wurtzite CdS (P63mc), started as wurtzite; mBEEF; mean atomic volume: 25.8 Å³/atom [measured: volume 25.12 Å³/atom (diffraction)]